Calculated properties

Task: estimate the HSE06 result for C10H6N2O4S (No. 2).
Answer: theoretical band gap Eg 2.45 eV

Experimentally, Ba2Cu2ThS5 (C2/m) has a band gap of 1.86 eV (single crystal, single-crystal optical measurement).
Task: estimate the HSE06 result for Ba2Cu2ThS5 (No. 12).
Answer: theoretical band gap Eg 1.74 eV